Crystal, Symmetry, System, Functional, Remark, Result, observed
TaNbO5, Pmm2, +1% biaxial strain in the (001) plane, DFT (PBE), -, a-axis length 3.888 Å; b-axis length 7.466 Å; cell length c 6.204 Å; mass density 6.526 g cm⁻³; average nearest-neighbor distance 1.939 Å; min. O–1NN distance 1.883 Å, -
EuB2ZrO6, "R-3c, no. 167", -, PBE+U, -, net spin moment 0.70 μ_B/atom, -
InGa2P3, R3, -, DFT (PBEsol), -, calculated band gap 0.77 eV, -
Ti4CN3, "R-3m, no. 166", -, DFT (PBEsol), -, volume 9.5 Å³/atom, -
tetragonal hafnium(IV) oxide, -, at 3 GPa, PET-OMat-S+D3(BJ) (machine-learned potential), without LO-TO splitting, highest optical phonon frequency at Γ 678 1/cm, HfO2 (P21/c) at ambient pressure: highest zone-centre phonon = 773 cm⁻¹ (Raman scattering)
ordered Sc0.5In0.5N, "R-3m, no. 166", -, DFT (PBEsol), -, bulk modulus B0 196 GPa, -
Ag2GaAlO4, C2/m, on the lattice of Na2GaAlO4, DFT (PBEsol), -, average nearest-neighbor distance 2.035 Å; average nearest-neighbor distance at the 6-coordinate Ag site 2.410 Å, -
monostrontium ruthenate, "Imma, no. 74", -0.75% biaxial strain in the (001) plane, PET-OMat-S (machine-learned potential), -, volume 12.3 Å³/atom, unstrained SrRuO3 (Pnma): volume = 12.08 Å³/atom (diffraction)
heazlewoodite-type nickel subselenide, -, -, DFT (PBEsol), -, mean density of states in a window of roughly ±0.2 eV centred on EF 0.406 states/eV per atom, -
YSc2InN4, "Cccm, no. 66", -, revPBE, doubtful, hole effective mass (harmonic mean over directions) 0.376 mₑ, -
Ge2Sc2S2Te3, "Cm, no. 8", -, PET-OMat-S (machine-learned potential), -, volume 26.5 Å³/atom, -
Si2GeN4, "P21/m, no. 11", +2.4% shear strain between [100] and [010], DFT (PBE), -, average nearest-neighbor distance 1.758 Å; min. N–1NN distance 1.741 Å; distance from nitrogen to the furthest atom in its first coordination sphere 1.866 Å, -
ordered W0.5Mo0.5S1.5Se0.5, "P3m1, no. 156", +3% biaxial strain in the (0001) plane, GFN1-xTB (tight binding), -, volume 18.6 Å³/atom, -
rubidium iron tetrafluoride, "Pmmn, no. 59", -, r2SCAN meta-GGA, -, maximum local spin moment 4.250 μB, -
SnSi5, "P3m1, no. 156", -, GFN1-xTB (tight binding), -, frequency of the lowest Γ-point optical mode (negative values denote imaginary frequencies) 51.01 1/cm, -
face-centered cubic elemental tantalum, -, -, optB86b-vdW, -, volume 18.5 Å³/atom, Ta (P-421m): volume = 18.41 Å³/atom (diffraction)
PrBC, "I4mm, no. 107", -, DFT (PBEsol), -, mass density 6.019 g cm⁻³; average nearest-neighbor distance 1.761 Å; a-axis length 3.745 Å; cell length c 6.442 Å; average nearest-neighbor distance at the 10-coordinate Pr site 2.696 Å, -
ordered WS1.25Se0.75, "Cm, no. 8", +0.5% uniaxial strain along [001], GFN1-xTB (tight binding), -, electron effective mass 0.61 mₑ, -
RbKH4N2, Pm, +0.75% uniaxial strain along [100], r2SCAN meta-GGA, -, calculated band gap 2.58 eV, -
Ge2SiC, Cm, -, r2SCAN+rVV10, doubtful: it includes the strain energy of another functional's geometry, enthalpy of formation 0.48 eV per atom, -
GaB2N3, "Imm2, no. 44", +0.8% biaxial strain in the (001) plane, HSE06@PBE, -, calculated band gap 4.29 eV, -
WGeSi, Cm, -3% uniaxial strain along [010], DFT (PBEsol), -, calculated band gap 0.00 eV, -
ordered Sn0.5Ge0.5STe0.5Se0.5, -, "freestanding sheet, +3% uniaxial strain in its plane, at right angles to a shortest lattice vector, other dimensions held", PET-OMAD-S (machine-learned potential), -, strain energy 6.589 meV atom⁻¹; uniaxial stress (tension positive) 1.761 N/m, -
TiSn3S3Se5, "Pm, no. 6", -, PET-OMat-S+D3(BJ) (machine-learned potential), without LO-TO splitting, highest optical phonon frequency at Γ 315 1/cm, -